Simulation summary

Formula  Symmetry  Case  Theory  Remark  Result  expt.
Ag2S  Cmcm, #63  -  SevenNet-0 (machine-learned potential)  -  cell volume per atom 22.1 Å³ per atom  Ag2S (P21/c): volume = 18.93 Å³/atom (diffraction)
BaSn(001) surface  Cmcm, #63  film 11.8 angstroms in thickness  PBE  -  surface formation energy 0.49 J/m2  -
alpha-Li2O(111) surface  -  film 16.0 angstroms in thickness  PBEsol  -  electron affinity (EA) 0.99 eV  -
MgGeAs2  I-42d  -  SevenNet-0 (machine-learned potential)  -  elastic stiffness coefficient c44 16.66 GPa; Poisson's ratio νH in the Hill approximation 0.363; polycrystalline longitudinal sound velocity 4.127 km/s; vt (polycrystal) 1.913 km/s; θD from elastic constants 217.8 K  -
Ga4AlIn3Sb8  P3m1  -  MACE-MPA-0 (machine-learned potential)  -  elastic stiffness coefficient c44 20.51 GPa; maximum zone-centre phonon frequency ω_max of the modelled cell 290.8 1/cm; excess enthalpy over a mechanical mixture of P3m1 GaAlSb2 and P3m1 GaInSb2 -1.226 meV/atom  -
Hf3TiC2N2  P4mm  (110) surface, 6.8 Å film  PBE  -  density of electronic states g(E) within roughly 0.2 eV on either side of the Fermi level 0.260 states/eV per atom  -
TiFeSb4(100) surface  I422, #97  film 6.6 angstroms in thickness  WC  -  density of electronic states g(E) within roughly 0.2 eV on either side of the Fermi level 0.864 states/eV per atom; spin polarization near the Fermi level -17.36 %; maximum local spin moment 2.013 Bohr magnetons  -
ScVSi2  Pmn21  -  PBEsol  -  computed band gap Eg 0.00 eV  -
HfZrTi2N4  I4/mmm  (100) surface, 6.6 Å film  PBE  -  computed band gap Eg 0.00 eV  -
Al4As3P  P-43m, #215  -  PBEsol  doubtful  average electronic part of the relative permittivity 9.194; orientationally averaged refractive index in the long-wavelength limit 3.032  -
ZnCdP2O7  C2, #5  -  MACE-MPA-0+D3(BJ) (machine-learned potential)  -  bulk modulus K 119 GPa  -
C15 HfV2  Fd-3m  Ta substituting for Hf, 1 in 8  PET-OMat-S (machine-learned potential)  -  substitution energy E_sub -0.35 eV  -
CaY2Te2Se2  P2/m  Bi substituting for Se, 1 in 8  PBEsol  -  a-axis lattice constant 7.156 Å; b-axis lattice constant 4.281 Å; c-axis lattice parameter 7.314 Å; mean distance between the dopant and its 4 nearest neighbours 3.073 Å; relative change in volume per atom 1.875 %  -
TiNiGe2  Pmn21, #31  -  PET-OMat-S (machine-learned potential)  -  cell volume per atom 14.9 Å³ per atom  -
Sb2SeTe2  R3m, #160  Si-for-Sb substitution (next to 3 Se and 3 Te), sublattice concentration 1/14  PBE+D3(BJ)  doubtful  substitution energy E_sub 0.72 eV  -
rock salt CaTe(001) surface  -  film 9.4 angstroms in thickness  PET-OMAD-S (machine-learned potential)  -  surface formation energy 0.33 J/m2  -
CdSiN2(11-20) surface  R3m, #160  film 7.8 angstroms in thickness  PBE  -  computed band gap Eg 0.55 eV  -
K2BrCl  P4/mmm, #123  -  PW91  -  computed largest Eg near the Fermi energy 4.258 eV; computed occupied-unoccupied gap 4.258 eV  -
HfZr2N4  Imma  -  PBEsol  -  excess enthalpy over a mechanical mixture of Fd-3m Hf3N4 and Fd-3m Zr3N4 -6.381 meV/atom  -
GaAlSb2  R3m, #160  neutral missing Ga atom, pure-element reservoirs, 28-atom supercell  PET-MAD-S 1.6+D3(BJ) (machine-learned potential)  -  ΔEf 2.65 eV  -
MnCo3  Pmmm  -  PET-OMat-S (machine-learned potential)  -  E_form 0.05 eV/atom  -
2H-WS2  P63/mmc, #194  -  rev-vdW-DF2  -  harmonic average of the effective mass of holes over crystal directions 0.687 m0  WS2 (single layer, P63/mmc): hole mass = 0.4 m_e (monolayer, film, 110 K, ARPES)
In2PAs  P1, #1  Ge-for-P substitution (site 3 of 3), sublattice concentration 1/6  PET-MAD-S 1.6 (machine-learned potential)  -  substitution energy E_sub 1.40 eV  -
HfVO4  Cmmm  -  PBEsol  doubtful  density of electronic states g(E) within roughly 0.4 eV on either side of the Fermi level 0.436 states/eV per atom; spin polarization near the Fermi level 98.89 %  -